Calculated properties

Po3TeCl4 (space group Cm, monoclinic) / rVV10 / volume 31.1 Å³/atom
La2OS2 (space group Ibam, orthorhombic) / DFT (LDA) / lowest optical phonon at the zone centre (negative if imaginary) 92.71 cm⁻¹
ZnSc2GeN4 (space group I-4, tetragonal) / PET-OMAD-S (machine-learned potential) / volume 12.7 Å³/atom
Hg3Cd3Se5Te (space group P3m1, trigonal) / N12 (remark: without LO-TO splitting) / top optical phonon 184 cm-1
ZrSc2Pt3Pd3In3 (space group Imm2), +2% biaxial strain in the (100) plane, other dimensions held / PET-MAD-S 1.6 (machine-learned potential) (remark: without LO-TO splitting) / top optical phonon 198 cm-1
orthorhombic silicon disulfide, -1.5% axial strain in the [100] direction / rVV10 (remark: without LO-TO splitting) / top optical phonon 589 cm-1; vs experiment: unstrained SiS2 (bulk chain structure of edge-sharing tetrahedra, Ibam): highest zone-centre phonon = 630 cm⁻¹ (Raman)
TiCuAl2 (space group Fm-3m) / PET-OMat-S (machine-learned potential) / bulk modulus 111 GPa
AlIn2N3 (space group I-4m2, tetragonal), ε_biax = -0.75% in the (001) plane / r²SCAN-L / computed band gap 0.62 eV
Mg2Ge2As3P (space group C2, monoclinic) / DFT (LDA) / energy of mixing from MgGeP2 and MgGeAs2 in the I-42d structure 1.188 meV/atom
Pb2MgN6C6O6 (space group R-3), on the lattice of Ba2MgN6C6O6 / HSE06+BSE / binding energy of the lowest direct exciton 0.758 eV / energy of the lowest bright exciton 4.340 eV / refractive index at 589 nm with excitons 2.280
Ga5NAs4 (space group Imm2, orthorhombic) / DFT-r2SCAN / volume 20.0 Å³/atom
Mo2MnS2Se4 (space group P3m1) / r²SCAN-L (remark: not the ground state; doubtful: it includes the strain energy of another functional's geometry) / energy of formation -0.66 eV/atom
Mg5SrSb4 (space group P-3m1, trigonal) / r²SCAN+rVV10 / hole mass (harmonic mean over directions) 0.237 m_e
CuK4CsO2Se (space group P4/mmm, tetragonal), +0.75% axial strain in the [001] direction / mBEEF / energy relative to the unstrained cell 0.453 meV/atom / uniaxial stress, positive in tension 0.391 GPa
Cu2Rh (space group P-3m1, trigonal) / DFT-HSE06 / computed band gap 0.00 eV
chalcopyrite cadmium silicon phosphide / DD-RSH-CAM / computed band gap 2.03 eV; vs experiment: band gap = 2.15 eV (chalcopyrite)
MgGeN2 (space group P3m1), -3% uniaxial strain along [0001] / PET-MAD-S 1.6 (machine-learned potential) / volume 11.7 Å³/atom
Zn3Mg2O5 (space group I-4m2, tetragonal) / DFT-HSE06 / computed smallest direct gap 3.125 eV; vs experiment: Zn0.6Mg0.4O (alloy, wurtzite, P63mc): optical gap = 4.35 eV (film, 298 K, direct-gap plot, excitonic edge, barrier layer, optical transmittance)
zincblende magnesium selenide, ε_biax = -1.5% in the (110) plane / SCAN / computed smallest direct gap 3.316 eV; vs experiment: unstrained MgSe (zinc blende, F-43m): band gap = 4.05 eV (300 K)
Al2InNAs2 (space group I-4m2, tetragonal) / DFT-r2SCAN / lowest optical phonon at the zone centre (negative if imaginary) 63.57 cm⁻¹
double perovskite NbLa2LiO6, ε_biax = +1% in the (001) plane / DFT-PBEsol / energy relative to the unstrained cell 1.240 meV/atom / mean in-plane stress, positive in tension 1.547 GPa
Mg5S3Se2 (space group Cm, monoclinic), ε_biax = +2.4% in the (001) plane, all other strains zero / DFT-PBEsol / computed smallest direct gap 2.580 eV
Sr2TeI2 (space group P-3m1, trigonal) / HSE06+D3 / computed band gap 3.56 eV
Ag4SrBaGe2Si2 (space group Amm2, orthorhombic), ε_biax = +1.5% in the (001) plane / DFT-r2SCAN / longest distance from Ba to its first shell of neighbours 3.522 Å / strain normal to the (001) plane -1.223 %